{"formula": "ordered Ba0.5Sr0.5HfO3", "sg": "Fm-3m", "case": "-1.2% equibiaxial strain in (001)", "xc": "HSE06@PBE", "computed minimum direct band gap [eV]": 5.438}
{"formula": "ordered PbS0.375Se0.625", "sg": "Pm", "case": "-1.6% equibiaxial strain in (001)", "xc": "HSE06", "computed minimum direct band gap [eV]": 0.702}
{"formula": "SnPtS4 (tin platinum sulfide)", "sg": "P2/m", "xc": "GW (G₀W₀@PBE)", "computed minimum direct band gap [eV]": 1.840}
{"formula": "Ba2ZrPbO6 (barium zirconium lead oxide)", "sg": "Fm-3m", "case": "-3% equibiaxial strain in (001)", "xc": "GW (G₀W₀@PBEsol)", "computed minimum direct band gap [eV]": 3.518}
{"formula": "BiSb3SeTe5", "sg": "R3m", "case": "-2% equibiaxial strain in (0001)", "xc": "PBE+D3(BJ)", "remark": "doubtful: the gap is so narrow that the bands may be crossed or inverted", "computed minimum direct band gap [eV]": 0.056}
{"formula": "LuBiAl2O6 (lutetium bismuth aluminum oxide)", "sg": "P4/mmm", "xc": "r2SCAN", "computed minimum direct band gap [eV]": 3.407}
{"formula": "WMoS4", "case": "sheet, on the lattice of WMoSe4", "xc": "WC", "computed minimum direct band gap [eV]": 1.408}
{"formula": "ZnSiN2", "sg": "P3m1", "case": "+2.25% biaxial strain in the (0001) plane", "xc": "PBE+D3", "computed minimum direct band gap [eV]": 0.492}
{"formula": "NaIF2", "sg": "R-3m", "xc": "PBE0", "computed minimum direct band gap [eV]": 4.917}
{"formula": "LiH", "sg": "Fm-3m", "case": "-1.5% uniaxial strain along [110]", "xc": "HSE06@PBE", "computed minimum direct band gap [eV]": 3.938}
{"formula": "wurtzite SiGe", "sg": "P63mc", "case": "-1.2% uniaxial strain along [11-20]", "xc": "GFN1-xTB (tight binding)", "computed minimum direct band gap [eV]": 1.088}
{"formula": "SiC", "sg": "P-6m2", "xc": "HSE06@PBE", "computed minimum direct band gap [eV]": 2.667, "experiment": "SiC (cubic, F-43m): smallest direct gap 6.0 eV (300 K)"}
{"formula": "BAlN2", "sg": "P-4m2", "xc": "AM05", "computed minimum direct band gap [eV]": 2.934}
{"formula": "TlSe-type thallium indium diselenide", "xc": "LDA (VWN)", "computed minimum direct band gap [eV]": 0.531, "experiment": "smallest direct gap 1.36 eV (TlSe type, single crystal, forbidden direct transition, extrapolated to zero pressure, optical absorption)"}
{"formula": "O3-NaRhO2", "sg": "R-3m", "case": "-0.75% equibiaxial strain in (0001)", "xc": "HSE06", "computed minimum direct band gap [eV]": 3.359, "experiment": "unstrained NaRhO2 (R-3m): band gap 1.8 eV (298 K, UV-vis diffuse reflectance)"}
{"formula": "HfSn3O8 (hafnium tin oxide)", "sg": "Cmmm", "case": "-1.5% equibiaxial strain in (001)", "xc": "HSE06@PBE", "computed minimum direct band gap [eV]": 3.478}
{"formula": "paraelectric lithium tantalate", "xc": "HSE06@PBE", "computed minimum direct band gap [eV]": 5.350, "experiment": "LiTaO3 (R3c): smallest direct gap 4.9 eV (298 K)"}
{"formula": "rubidium auride", "sg": "Pm-3m", "xc": "revPBE", "computed minimum direct band gap [eV]": 1.847}
{"formula": "Ta2O5", "sg": "C2/m", "case": "+1.6% uniaxial strain along [010], other dimensions held", "xc": "HSE06@PBE", "computed minimum direct band gap [eV]": 5.067, "experiment": "unstrained Ta2O5 (Amm2): band gap 4.0 eV (powder, diffuse reflectance)"}
{"formula": "ordered Ba0.5Ca0.5TiO3", "sg": "P4/mmm", "case": "(001) plane strained biaxially by +1.5%, remaining dimensions unchanged", "xc": "HSE06+D3(BJ)", "computed minimum direct band gap [eV]": 3.484}
{"formula": "ordered InGa0.5Al0.5O3", "sg": "Cm", "case": "-2.4% equibiaxial strain in (100)", "xc": "r2SCAN", "computed minimum direct band gap [eV]": 2.543}
{"formula": "Mg2ZnO3 (magnesium zinc oxide)", "sg": "Pmmm", "xc": "HSE06@PBE", "computed minimum direct band gap [eV]": 4.523}
{"formula": "molybdenum disulfide", "case": "atomically thin sheet, ε_biax = +2.4% in plane", "xc": "HSE06@PBE", "computed minimum direct band gap [eV]": 2.006}
{"formula": "SnZrSe4 (tin zirconium selenide)", "sg": "I-4", "case": "+2% equibiaxial strain in (001)", "xc": "r2SCAN", "computed minimum direct band gap [eV]": 1.462}